Computed values

InAl4P2As3 (Imm2) by GFN1-xTB (tight binding) (remark: without LO-TO splitting) => highest phonon wavenumber at q = 0 (without LO–TO splitting) 418 cm-1
Cr-Fe-Rh compound CrFe₄Rh (F4̄3m, No. 216) by DFT (LDA) (remark: doubtful; without LO-TO splitting) => highest phonon wavenumber at q = 0 (without LO–TO splitting) 390 cm-1
C₂H₆N₁₀O₂ (P1̄, No. 2), at 6 GPa by PET-OMat-S+D3(BJ) (machine-learned potential) (remark: doubtful: it relaxed to a cell whose proportions differ from the given one's by over 8%; without LO-TO splitting) => highest phonon wavenumber at q = 0 (without LO–TO splitting) 3078 cm-1
B2NAs, sheet by SevenNet-0 (machine-learned potential) (remark: without LO-TO splitting) => highest phonon wavenumber at q = 0 (without LO–TO splitting) 1105 cm-1
Hf-Ta-W compound Hf₂TaW₆ (C2/m, No. 12) by DFT-PBEsol (remark: without LO-TO splitting) => highest phonon wavenumber at q = 0 (without LO–TO splitting) 194 cm-1
B2 neptunium monoselenide by PBEsol+D3(BJ) (remark: without LO-TO splitting) => highest phonon wavenumber at q = 0 (without LO–TO splitting) 163 cm-1
Ca4Ir2Pt2AlGa (C2) by MACE-MPA-0 (machine-learned potential) (remark: without LO-TO splitting) => highest phonon wavenumber at q = 0 (without LO–TO splitting) 326 cm-1
CS2 (P42/mnm) by rVV10 (remark: without LO-TO splitting) => highest phonon wavenumber at q = 0 (without LO–TO splitting) 1477 cm-1; vs lab value: CS2 (Cmce): highest zone-centre phonon 1530 cm⁻¹ (ATR infrared)
Mn₂CrTiS₆ (manganese chromium titanium sulfide) (R3, No. 146) by SevenNet-0 (machine-learned potential) (remark: not the ground state; without LO-TO splitting) => highest phonon wavenumber at q = 0 (without LO–TO splitting) 358 cm-1
In₂B₂As₃P (Fmm2, No. 42) by PET-OMat-S (machine-learned potential) (remark: without LO-TO splitting) => highest phonon wavenumber at q = 0 (without LO–TO splitting) 572 cm-1
BaLa₂CuS₅ (barium lanthanum copper sulfide) (I4/mcm, No. 140) by PET-OMat-S (machine-learned potential) (remark: without LO-TO splitting) => highest phonon wavenumber at q = 0 (without LO–TO splitting) 330 cm-1
Rh7Ag (Fm-3m) by DFT-HSE06 (remark: without LO-TO splitting) => highest phonon wavenumber at q = 0 (without LO–TO splitting) 261 cm-1
rock salt beryllium oxide by DFT (LDA) (remark: without LO-TO splitting) => highest phonon wavenumber at q = 0 (without LO–TO splitting) 137 cm-1; vs lab value: BeO (bromellite, P63mc): highest zone-centre phonon 1097 cm⁻¹ (Raman)
FePt3Ni8 (P2/m) by SevenNet-l3i5 (machine-learned potential) (remark: without LO-TO splitting) => highest phonon wavenumber at q = 0 (without LO–TO splitting) 254 cm-1
Zn-Sc-Bi compound ZnScBi (P4/nmm, No. 129) by MACE-MPA-0 (machine-learned potential) (remark: doubtful: it relaxed to a cell whose proportions differ from the given one's by over 8%; without LO-TO splitting) => highest phonon wavenumber at q = 0 (without LO–TO splitting) 179 cm-1
LaAu3Al2 (P6/mmm) by DFT-HSE06 (remark: without LO-TO splitting) => highest phonon wavenumber at q = 0 (without LO–TO splitting) 311 cm-1